When rock-salt TiC (Fm-3m) (on the lattice of TiN) is calculated with DFT-PBE, the average nearest-neighbor distance is 2.124 Å and the C-site bond length averaged over the 6 nearest neighbours is 2.124 Å.
We ran GFN1-xTB (tight binding) on WMo3Se7Te (#156) and found that its mean atomic volume is 20 Å³ per atom.
Experiment gives unstrained NaTiSi2O6 (C2/c) a volume of 10.93 Å³/atom (240 K, diffraction). When NaTiSi2O6 pyroxene (#15) (-1.5% [100] uniaxial strain) is calculated with DFT-PBE, the mean atomic volume is 11 Å³ per atom.
When Ti2RuFeO6 (#146) is calculated with DFT-PBE, the ρ is 5.525 g/cc, the average nearest-neighbor distance is 1.955 Å, the lattice parameter along the a axis is 5.040 Å, the c is 14.29 Å and the Ti-site bond length averaged over the 6 nearest neighbours is 2.026 Å.
When CdHgO2 (#123) (+0.75% [100] uniaxial strain) is calculated with DFT (LDA), the DOS within ~0.2 eV of E_F is 0.164 states/eV per atom and the average v_F is 3.645 10⁵ m/s.
Experimentally, unstrained Mg2TiO4 (P4322) has a = 5.975, c = 8.414 Å (powder diffraction). Experimentally, unstrained Mg2TiO4 (tetragonal, P4122) has a density of 3.52 g/cm³. We ran DFT (LDA) on Mg2TiO4 (P4122) (-1.5% biaxial strain in the (001) plane) and found that its lattice parameter along the a axis is 5.831 Å, its c is 8.452 Å, its ρ is 3.709 g/cc, its average nearest-neighbor distance is 1.927 Å, its minimum first-shell distance around O is 1.873 Å and its first-shell O bond distance (max.) is 2.072 Å.
We ran DFT (LDA) on FeCo3 (#12) and found that its DOS within ~0.2 eV of E_F is 1.113 states/eV per atom, its average v_F is 2.636 10⁵ m/s, its spin polarisation near the Fermi level is -46.92 % and its highest spin moment of any atom is 2.425 μ_B.
In experiments on TiSe2 (hexagonal, P-3m1), the density is 5.26 g/cm³. We ran DFT-r2SCAN on titanium(IV) selenide (#137) and found that its ρ is 5.317 g/cc, its average nearest-neighbor distance is 2.550 Å, its lattice parameter along the a axis is 4.452 Å, its c is 6.485 Å and its Se-site bond length averaged over the 2 nearest neighbours is 2.550 Å.
When ScHfCo2 (Pm-3m) is calculated with DFT-PBEsol (remark: doubtful: it includes the strain energy of another functional's geometry), the ΔH_f is -0.4 eV/atom.
We ran DFT-PBE on a freestanding sheet of InSbTe3 (uniaxial strain ε_xx = +2%, x ∥ shortest lattice vector) and found that its total energy per atom referenced to zero strain is 0.683 meV atom⁻¹ and its 2D uniaxial stress σ (positive in tension) is 0.469 N/m.
We ran SevenNet-0 (machine-learned potential) on Ag2PtGa (F-43m) and found that its ΔH_f is -0.2 eV/atom.
When Ta3Co3C (#227) is calculated with DFT-PBE, the magnetic moment is 0.2 μB per atom.
When SnGeSi4 (#8) (+0.8% [100] uniaxial strain) is calculated with DFT-PBEsol, the DOS within ~0.4 eV of E_F is 0.048 states/eV per atom.
When Zn10SSe8Te (#8) (under biaxial strain of -1% in the (001) plane) is calculated with DFT-PBEsol, the total energy per atom referenced to zero strain is 1.888 meV atom⁻¹ and the average in-plane stress (σ_xx + σ_yy)/2 (tensile > 0) is -1.220 GPa.
Experiment gives Sb2SeTe2 (alloy, R-3m) a band gap of 0.24 eV (300 K, infrared transmission). We ran GW (G0W0 from PBEsol) on Sb2SeTe2 (#160) and found that its computed E_g is 0.2 eV.
When HfTiGe2O8 (#71) is calculated with B3LYP, the computed E_g is 3.3 eV.
We ran DFT-PBE on SnSiO4 (#4) (under biaxial strain of +1% in the (010) plane) (remark: doubtful) and found that its hole effective mass (harmonic mean over directions) is 4.404 m₀.
In the lab, KNbO3 (orthorhombic perovskite, Amm2) shows a formation enthalpy of -2.769 eV/atom (powder, 298 K, oxide melt solution calorimetry with thermochemical cycle). When KNbO3 (P4mm) is calculated with DFT-PBE, the ΔH_f is -2.5 eV/atom.
We ran PBE+U on RbTl2CoO3 (#59) and found that its magnetic moment is 0.0 μB per atom.
We ran PET-OMAD-S (machine-learned potential) on trigonal trimagnesium diarsenide and found that its modulus of rigidity (Hill average) is 24.47 GPa, its E_Hill is 63.78 GPa, its elastic stiffness constant C11 is 97.08 GPa, its elastic stiffness constant C12 is 45.05 GPa, its elastic stiffness constant C13 is 29.98 GPa and its elastic stiffness constant C33 is 85.99 GPa.
When Bi2PbSnO6 (Pmm2) is calculated with DFT-PBE, the hole effective mass (harmonic mean over directions) is 1.018 m₀.
When VSnO4 (#65) is calculated with DFT-PBEsol, the DOS within ~0.2 eV of E_F is 0.316 states/eV per atom, the spin polarisation near the Fermi level is 99.99 % and the highest spin moment of any atom is 1.000 μ_B.
When SnSeTe (#186) is calculated with rev-vdW-DF2, the DOS within ~0.2 eV of E_F is 0.617 states/eV per atom.
We ran PBE+U on Gd3CuSnS7 (#173) and found that its magnetic moment is 1.8 μB per atom.